Computed values

When Mn3B4 (Immm) is measured, a = 2.96, b = 3.032, c = 12.86 Å (diffraction, on the paper's own axes). vdW-DF3-opt2 predicts that Mn$_{3}$B$_{4}$ (Immm, no. 71) has a lattice constant a of 2.941 Å, a lattice constant b of 2.963 Å and a lattice constant c of 12.596 Å.
In experiments on Au3Pd (alloy, Fm-3m), the formation enthalpy is -32 kJ/mol, or -0.082 eV/atom (298 K, direct reaction calorimetry). rVV10 predicts that L12 Au$_{3}$Pd (Pm$\bar{3}$m, no. 221) has a formation energy of -0.07 eV/atom.
PBE+D3 gives Gd$_{2}$Ba$_{3}$P$_{4}$S$_{16}$ (Pbcn, no. 60) a calculated least direct gap of 1.56 eV.
LAK predicts that Heusler Ni2MnSn (Fm-3m) has a spin moment of Ni of 0.50 μB and a spin moment of Mn of 3.98 μB.
MS2 predicts that Tl2Hg3Te4 (C2/c) has a lattice constant a of 12.632 Å, a lattice constant b of 7.417 Å, a lattice constant c of 13.661 Å and a cell angle β of 118.07 degrees.
Experiment gives Mn2B (I4/mcm) a volume of 9.29 Å³/atom (diffraction). MACE-MPA-0 (a learned potential that was trained on PBE), at its own relaxed structure and not DFT's gives tetragonal Mn$_{2}$B (I4/mcm, no. 140) a volume of 8.9 Å³/atom.
In the lab, Pb2RbBr5 (I4/mcm) shows an optical gap of 3.51 eV (tetragonal layered, powder, optical absorption spectroscopy). evGW0 predicts that Pb$_{2}$RbBr$_{5}$ (I4/mcm, no. 140) (r2SCAN+rVV10 optimized structure) has a calculated least direct gap of 5.02 eV.
As measured, PbSe (Fm-3m) has a = 6.15 Å (300 K). r²SCANh predicts that rock-salt PbSe (Fm$\bar{3}$m, no. 225) has a lattice constant a of 6.167 Å.